{"formula": "Zn3SSe2", "sg": "P3m1", "xc": "PET-OMAD-S (machine-learned potential)", "atomic volume [Å³/atom]": 21.3}
{"formula": "β-LiAl", "sg": "Fd-3m", "case": "+2.25% biaxial strain in the (110) plane", "xc": "PET-MAD-S 1.6 (machine-learned potential)", "atomic volume [Å³/atom]": 16.5}
{"formula": "InAl3PAs3", "sg": "P3m1", "xc": "GGA-PBEsol", "atomic volume [Å³/atom]": 23.4}
{"formula": "Ga2AlPAs2", "sg": "P3m1", "case": "at 2 GPa", "xc": "HSE", "atomic volume [Å³/atom]": 21.5}
{"formula": "InN", "sg": "F-43m", "case": "at 2.5 GPa", "xc": "GFN1-xTB (tight binding)", "atomic volume [Å³/atom]": 16.9, "observed": "InN (P63mc) at ambient pressure: volume 15.39 Å³/atom (diffraction)"}
{"formula": "MgPt2Al", "sg": "I4/mmm", "xc": "r2SCAN+SOC", "atomic volume [Å³/atom]": 14.7}
{"formula": "CdZn2Se2Te", "sg": "P3m1", "xc": "MS2", "atomic volume [Å³/atom]": 26.2}
{"formula": "Cs2LiAlCl6", "sg": "Fm-3m", "case": "at 1.5 GPa", "xc": "r2SCAN+D4", "atomic volume [Å³/atom]": 24.1}
{"formula": "Ba2SiO4", "sg": "P21/m", "xc": "OFR2", "atomic volume [Å³/atom]": 17.0, "observed": "Ba2SiO4 (Pnma): volume 15.84 Å³/atom (diffraction)"}
{"formula": "BaMgAu2Ga", "sg": "I-4m2", "xc": "HSE", "atomic volume [Å³/atom]": 24.3}
{"formula": "LuTe", "sg": "P4/nmm", "xc": "optB88-vdW", "atomic volume [Å³/atom]": 27.6, "observed": "LuTe (Fm-3m): volume 26.48 Å³/atom (diffraction)"}
{"formula": "BaAuSnGe2", "sg": "I4mm", "xc": "WC", "atomic volume [Å³/atom]": 24.3}
{"formula": "ZrRu3B", "sg": "Pm-3m", "xc": "SevenNet-0 (machine-learned potential)", "atomic volume [Å³/atom]": 14.2}
{"formula": "RbAg3TeSe", "sg": "P3m1", "xc": "r²SCAN", "atomic volume [Å³/atom]": 34.0}
{"formula": "Ag2CdSe4", "sg": "I41/a", "xc": "GGA-PBEsol", "atomic volume [Å³/atom]": 22.2}
{"formula": "Cd3Zn4S7", "sg": "R3m", "xc": "HSE", "atomic volume [Å³/atom]": 22.2}